Calculated properties

formula & space group & system & measured & method & remark & result \\
\hline
CuTaO3 & C2/m & - & - & HSE06 with spin-orbit coupling where it matters, at 300 K & - & density-of-states mass of the electrons in HSE06 9.10 mₑ \\
CuSi2P3 & Cc & (1 0 1)-oriented surface & - & r2SCAN+rVV10 & - & surface energy 1.10 J/m2 \\
manganese iron germanide (Mn2Fe3Ge) & I4_1/amd & - & - & r²SCAN & - & formation energy 0.00 eV/atom \\
Ag2CdSiSe2S2 & C2 & (1 0 0)-oriented surface & - & RPBE & - & adsorption energy of H by RPBE 1.47 eV \\
RhGe7Te16 & C2 & - & - & r2SCAN+rVV10 & - & density 5.70 g/cm³; energy above competing phases 98 meV/atom; cohesive energy 3.10 eV/atom; states at Fermi level 0.10 per eV per atom \\
calcium scandium titanium selenide (Ca7Sc16TiSe32) & C2/m & - & - & HSEsol & - & formation energy -2.00 eV/atom \\
GeS2 & P6_3mc & - & GeS2 (I-42d): volume 22.88 Å³/atom (diffraction) & vdW-DF-cx & - & volume 19.5 Å³/atom \\
wurtzstannite Cu2ZnSnS4 & - & - & - & r²SCAN & - & shear modulus 32 GPa; Young's modulus 84 GPa \\
barium magnesium oxide (BaMg2O3) & Immm & - & - & G0W0 with the Bethe-Salpeter equation (from r2SCAN) & - & energy of the lowest direct exciton by G0W0 and the Bethe-Salpeter equation 5.28 eV; calculated binding energy of the exciton that the optical gap counts 0.57 eV \\
Ba3In2O5F2 & I4/mmm & (0 0 1)-oriented surface & - & r²SCAN & - & surface energy 0.34 J/m2 \\
bismuth copper oxide (Bi2CuO4) & P4/ncc & - & density 8.64 g/cm³ (kusachiite, X-ray density) & r2SCAN+U & - & density 8.57 g/cm³; energy above competing phases -29 meV/atom \\
strontium zinc arsenide (SrZn2As2) & P-3m1 & - & - & r²SCAN & - & density 5.47 g/cm³; energy above competing phases -91 meV/atom; cohesive energy 2.91 eV/atom \\
Pr-Rh-Zn compound PrRh2Zn9 & I4_1/amd & - & - & r2SCAN+rVV10 & 4f moments left out & net magnetic moment 0.00 μB/atom \\
Fe-Rh-Ga compound Fe4RhGa2 & R-3m & (0001)-oriented surface & - & r²SCAN & - & surface energy 1.91 J/m2 \\
RhGe15Te8Se8 & P1 & - & - & r²SCAN & - & volume 25.4 Å³/atom \\
scandium gallium technetium oxide (Sc11Ga20TcO48) & P1 & - & - & r²SCAN & - & net magnetic moment 0.03 μB/atom \\
Bi2MoO6 & Aea2 & interstitial C & - & r2SCAN, against HSE06's band edges & - & defect's donor level, below the conduction-band bottom 0.10 eV; defect's deepest level, from the nearer band edge 0.95 eV \\
tantalum selenide (TaSe3) & P2_1/m & (0 0 1)-oriented surface & - & r2SCAN+D4 & - & surface energy 0.22 J/m2 \\
palladium silicide (Pd8Si) & I4/mmm & - & - & r²SCAN & - & volume 14.5 Å³/atom \\
Fe-Co compound Fe3Co7 & C2/m & (1 0 1)-oriented surface & - & r²SCAN & - & surface energy 2.53 J/m2 \\
cobalt hafnium nitride (CoHf2N2) & I4/mmm & (1 1 0)-oriented surface & - & r²SCAN & - & work function 3.25 eV \\
WAl & P4/nmm & - & - & RPA on RPBE's orbitals, for r2SCAN's lowest face & - & surface energy by the RPA 1.41 J/m² \\
Nb-W compound Nb3W5 & R-3m & (01-12)-oriented surface & - & r²SCAN & - & work function 4.63 eV \\
LiHf3N4 & Pm-3m & neutral N vacancy & - & r²SCAN & - & change of the net moment by a vacancy 0.00 μB \\